Simulation summary

monoclinic Al2In3PAs4(010) slab (No. 8), film 4.2 angstroms in thickness
functional: HSE03
computed direct gap E_g,dir: 2.357 eV

α-La2S3(010) slab, film 6.1 angstroms in thickness
functional: HSE06@PBE
computed direct gap E_g,dir: 3.071 eV
experimental value: bulk La2S3 (γ, Th3P4-defect structure, I-43d): optical gap = 2.8 eV

monoclinic PtSnSe4 (No. 11)
functional: GLLB-SC
computed direct gap E_g,dir: 0.441 eV

hexagonal Mg2PCl (No. 187)
functional: DFT (PBEsol)
computed direct gap E_g,dir: 1.150 eV

Si(001) slab, 9.5 Å thick hydrogen-passivated film
functional: WC
computed direct gap E_g,dir: 1.179 eV
experimental value: bulk Si (Fd-3m): smallest direct gap = 3.4 eV (298 K, at Γ)

rutile (TiO2), (001) slab, film 4.4 angstroms in thickness
functional: HSE06 hybrid DFT
computed direct gap E_g,dir: 3.014 eV
experimental value: bulk TiO2 (rutile, P42/mnm): smallest direct gap = 3.2 eV

rhombohedral Pb2SeTe (No. 166)
functional: HSE06 hybrid DFT
computed direct gap E_g,dir: 0.879 eV
experimental value: PbSe0.5Te0.5 (alloy, Fm-3m): band gap = 0.3 eV (300 K, optical gap)

6H-ZnS(10-10) slab, film 4.4 angstroms in thickness
functional: HSE06@PBE
computed direct gap E_g,dir: 1.747 eV
experimental value: bulk ZnS (6H, P63mc): band gap = 3.84 eV

scheelite-type MoSrO4(001) slab, film 6.1 angstroms in thickness
functional: r2SCAN meta-GGA
computed direct gap E_g,dir: 4.267 eV

monoclinic Al4PAsSb2(010) slab (No. 8), film 10.4 angstroms in thickness
functional: DFT-LDA
computed direct gap E_g,dir: 0.836 eV

orthorhombic Al2GaP3 (No. 44)
functional: HSE06@PBE
computed direct gap E_g,dir: 2.630 eV

AlBN2 (R3m), (11-20) surface, 8.5 Å film
functional: PW91
computed direct gap E_g,dir: 2.615 eV

rhombohedral BiSbSTe2 (No. 160)
functional: HSE06 hybrid DFT
computed direct gap E_g,dir: 0.814 eV

Al6SbP2As3 (P31m)
functional: HSE06@PBE
computed direct gap E_g,dir: 2.455 eV

demicheleite-(I) (BiSI) (Pnma), (010) surface, 6.2 Å film
functional: HSE06@PBE
computed direct gap E_g,dir: 2.269 eV
experimental value: bulk BiSI (Pnma): smallest direct gap = 1.63 eV (room-temperature photoluminescence peak)

CdI2-type SnSe2, 2D slab, 1-layer
functional: HSE06@PBE
computed direct gap E_g,dir: 1.755 eV
experimental value: bulk SnSe2 (P-3m1): smallest direct gap = 1.62 eV (optical measurement)

Ga3PAs2 (Pmn21), (100) surface, 4.0 Å film
functional: DFT (PBEsol)
computed direct gap E_g,dir: 1.775 eV

monoclinic Sn3Ge5S3Se5 (No. 6), 2D slab, 2-layer stack
functional: HSE06@PBE
computed direct gap E_g,dir: 1.183 eV

yellow-phase PbCsI3(010) slab, film 4.8 angstroms in thickness
functional: HSE06@PBE
computed direct gap E_g,dir: 3.888 eV

rhombohedral Ba2PCl(11-20) slab (No. 166), film 4.6 angstroms in thickness
functional: DFT (PBEsol)
computed direct gap E_g,dir: 1.323 eV

trigonal Al3PAs2(11-20) slab (No. 156), film 6.0 angstroms in thickness
functional: HSE06 hybrid DFT
computed direct gap E_g,dir: 1.090 eV

CaMgH4 (P21/m), (100) surface, 11.5 Å film
functional: HSE06+D3(BJ)
computed direct gap E_g,dir: 4.082 eV

rhombohedral InGaN2 (No. 166)
functional: DFT (PBE)
computed direct gap E_g,dir: 0.691 eV
experimental value: In0.5Ga0.5N (alloy, wurtzite, P63mc): band gap = 1.75 eV (film, 295 K, optical absorption)

zinc-blende AlP(110) slab, film 9.7 angstroms in thickness
functional: HSE06 hybrid DFT
computed direct gap E_g,dir: 1.992 eV
experimental value: bulk AlP (zincblende, F-43m): smallest direct gap = 3.63 eV (at zone centre, extrapolated to 0 K)